First-principles data

HfTaB₄ (Pmmm) | DFT-HSE06 | density of states within about 0.2 eV of the Fermi level 0.183 states/eV per atom | shear modulus (Hill average) 240.9 GPa | Young's modulus (Hill average) 566.4 GPa | Poisson's ratio (Hill average) 0.176 | longitudinal speed of sound in a polycrystal 7.199 km/s | transverse speed of sound in a polycrystal 4.515 km/s
Ni₂Co₃Pd (P6̄m2), biaxial ε∥ = -1.5%, (112̄0) plane | DFT-PBEsol | net moment 1.1 μB per atom
Ta₃Co₃Rh₂ (Amm2) | TM | density of states within about 0.4 eV of the Fermi level 0.876 states/eV per atom | energy of mixing from Ta3Rh5 and Ta3Co5 in the Cmmm structure 28.21 meV/atom
CoN (F-43m), -4.5% uniaxial strain along [110], other dimensions held | DFT-PBEsol | calculated band gap 0.0 eV
IrCu (P4mm) | DFT-r2SCAN | volume 13 Å³ per atom
CsRbBr₂F₂ (I4mm), at 2 GPa | DFT-r2SCAN | lattice constant a 4.045 Å | lattice constant c 19.60 Å | density 4.309 g/cm³ | mean distance to the nearest neighbour 2.543 Å | shortest distance from Br to its first shell of neighbours 2.339 Å | longest distance from Br to its first shell of neighbours 2.638 Å
Mg₂CdZnO₄ (I4̄2m), biaxial ε∥ = +2.4%, (001) plane | r2SCAN+D3(BJ) | volume 13 Å³ per atom
Ac2NOBr (P3m1) | DFT-r2SCAN | volume 25 Å³ per atom
2H-SiC (P63mc) | Tersoff (force field) | volume 10 Å³ per atom [experiment: volume = 10.34 Å³/atom (diffraction)]
ordered GeS₀.₂Te₀.₈ (C2/m) | SevenNet-l3i5 (machine-learned potential) | energy of formation -0.1 eV per atom
HfSb2 (P4/nmm) | SevenNet-l3i5 (machine-learned potential) | energy of formation -0.4 eV per atom
Hg₃S₂Se (P6₃mc) | PET-MAD-S 1.6 (machine-learned potential) | energy of formation -0.2 eV per atom